Calculated properties

We ran r2SCAN on Cu₃In₃Sn₂ in P4mm, no. 99 and found that its atomic volume is 20 A^3/atom.
We ran PBE on RuCo2NiSi8 in R3m (+2.25% biaxial strain in the (0001) plane) and found that its atomic volume is 14 A^3/atom.
Experimentally, SnO2 (P42/mnm) has a volume of 11.92 Å³/atom (diffraction). We ran PBEsol on SnO₂ (tin dioxide) in I4̄2d, no. 122 and found that its atomic volume is 22 A^3/atom.
We ran r2SCAN on InAuO in P4/mmm, no. 123 (remark: doubtful: it relaxed to a cell whose proportions differ from the given one's by over 8%) and found that its atomic volume is 18 A^3/atom.
Experiment gives unstrained Ta2O5 (Pmmm) a volume of 12.73 Å³/atom (diffraction). We ran PW91 on Ta₂O₅ (tantala) in Cmmm, no. 65 (+1.6% uniaxial strain along [010]) and found that its atomic volume is 14 A^3/atom.
As measured, unstrained BiSe (Fm-3m) has a volume of 26.87 Å³/atom (diffraction). When nevskite (bismuth monoselenide) in P3̄m1, no. 164 (+0.5% biaxial strain in the (0001) plane) is calculated with GFN1-xTB (tight binding), the atomic volume is 27 A^3/atom.
We ran rVV10 on Al₂NP in P6̄m2, no. 187 and found that its atomic volume is 21 A^3/atom.
When TiFe (Pm-3m) is measured, the volume is 13.18 Å³/atom (diffraction). When B2 TiFe is calculated with EAM (force field), the atomic volume is 14 A^3/atom.
When In₅P₂As₃ in R3m, no. 160 is calculated with GFN1-xTB (tight binding), the atomic volume is 27 A^3/atom.
We ran revPBE on YZnIn in Imma (-3% uniaxial strain along [010]) and found that its atomic volume is 23 A^3/atom.
When CaGe2 in P-3m1 is calculated with PBE+D3(BJ), the atomic volume is 23 A^3/atom.
When CdMg₃O₄ in Pm, no. 6 is calculated with revTPSS, the atomic volume is 13 A^3/atom.
Measurements on unstrained LaAlO3 (Pm-3m) find a volume of 11.08 Å³/atom (diffraction). When cubic LAO in Pm3̄m, no. 221 (+1% uniaxial strain along [001]) is calculated with PET-OMat-S (machine-learned potential), the atomic volume is 11 A^3/atom.
When Ni₆GaAl in P4/mmm, no. 123 (at 1.5 GPa) is calculated with PET-OMat-S (machine-learned potential), the atomic volume is 11 A^3/atom.
When La₂ScTiO₆ in P4/mmm, no. 123 is calculated with SevenNet-0 (machine-learned potential), the atomic volume is 13 A^3/atom.
As measured, unstrained BaI2 (Pnma) has a volume of 42.18 Å³/atom (diffraction). When orthorhombic barium iodide in Pnma, no. 62 (+1.5% biaxial strain in the (001) plane) is calculated with MACE-MPA-0 (machine-learned potential), the atomic volume is 45 A^3/atom.